DFT results

## InScCu₂O₂Te₂ in P4mm, no. 99
SevenNet-l3i5 (machine-learned potential) results
volume: 19.3 Å³/atom

## BaPdAlSi2 in I-4m2
LDA results
volume: 19.2 Å³/atom

## 1T-TaTe₂ in P3̄m1, no. 164
LDA results
volume: 25.5 Å³/atom
lab value: TaTe2 (C2/m): volume 26.32 Å³/atom (diffraction)

## pilsenite (Bi₄Te₃) in R3̄m, no. 166, pressure: 1.5 GPa
LDA results
volume: 32.3 Å³/atom
lab value: Bi4Te3 (R-3m) at ambient pressure: volume 34.22 Å³/atom (diffraction)

## BaInGa₃ in I4̄m2, no. 119
vdW-DF2 results
volume: 29.3 Å³/atom

## RuSi in Pnma, no. 62
HSE06 results
volume: 13.2 Å³/atom

## TiPd₂Sn in I4/mmm, no. 139
AM05 results
volume: 16.1 Å³/atom

## Ga₃Al₅ in Cmmm, no. 65
SCAN results
volume: 16.6 Å³/atom

## CaAg₂Ge₂ in I4/mmm, no. 139
OFR2 results
volume: 19.8 Å³/atom
lab value: volume 20.49 Å³/atom (diffraction)

## NiAs-type MgS in P6₃/mmc, no. 194
r²SCAN results
volume: 17.7 Å³/atom
lab value: MgS (Fm-3m): volume 17.61 Å³/atom (diffraction)

## Hf₂GeS₄Se₂ in Cm, no. 8, -1% axial strain in the [010] direction
rVV10 results
volume: 23.7 Å³/atom

## Na₂SnGeCl₆ in R3, no. 146
PET-MAD-S 1.6 (machine-learned potential) results
volume: 30.4 Å³/atom